DFT results

Formula  Space group  System  Method  Remark  Result  experiment
BaNa4Y4  I4/mmm  -  DFT (PBEsol)  -  enthalpy of formation 0.30 eV/atom  -
copper germanium selenide  Fdd2  P = 6 GPa  PET-OMat-S (machine-learned potential)  -  volume per atom 20.5 Å³/atom  Cu2GeSe3 (Cc) at ambient pressure: volume = 21.48 Å³/atom (293 K, diffraction)
C2H6Cl5SeTa  Cmc21  +2% biaxial (001) strain at constant perpendicular cell length  r²SCAN+D3(BJ)  doubtful  electron effective mass 5.50 m_e  -
SiH3F2NOS  P-1  P = 0.5 GPa  rVV10  -  volume per atom 12.7 Å³/atom  -
Ta3WS6  R3  -  DFT (PBEsol)  -  enthalpy of formation -0.89 eV/atom  -
NbTi2SiC4  P3m1  -  DFT (PBEsol)  -  density of states within about 0.2 eV of the Fermi energy 0.449 states/eV per atom  -
Fe4Co3  I4/mmm  at 16 GPa  r2SCAN meta-GGA  -  density of states within about 0.2 eV of the Fermi energy 0.491 states/eV per atom; spin polarization near the Fermi level -50.09 %; maximum local spin moment 2.875 μB  -
MnFeCoNi  I-4m2  -  MACE-MPA-0 (machine-learned potential)  -  enthalpy of formation 0.00 eV/atom  -
C4H9PO4S  Pc  +2% uniaxial deformation along [001]  r²SCAN+D3(BJ)  -  longest S–neighbour distance in the first coordination sphere 1.803 Å; mean lateral strain ε_lat -0.678 %  -
YInCl6  C2/c  -  rev-vdW-DF2  -  calculated electronic band gap 3.49 eV  -
Ag3AsS4  I-42m  -  r²SCANh  -  calculated Eg (direct) 1.409 eV  -
CoRh4  I4/m  -  SevenNet-0 (machine-learned potential)  -  lowest zone-centre optic mode frequency (negative when imaginary) 123.7 cm-1  -
Cs4KCuO2Te  P4/mmm  -  r2SCAN meta-GGA  -  enthalpy of formation -1.19 eV/atom  -
Ba2AgGa2O6  C2/m  -  r2SCAN meta-GGA  -  average distance from the Ga site to its 3 nearest neighbors 1.843 Å  -
AgCo4  I4/m  (001) biaxial strain, ε = +3%  PET-OMat-S (machine-learned potential)  -  elastic strain energy 7.613 meV per atom; average in-plane stress (σxx + σyy)/2 (tensile > 0) 2.960 GPa  -
In8N3As4Sb  P3m1  -  r2SCAN meta-GGA  -  enthalpy of formation -0.01 eV/atom  -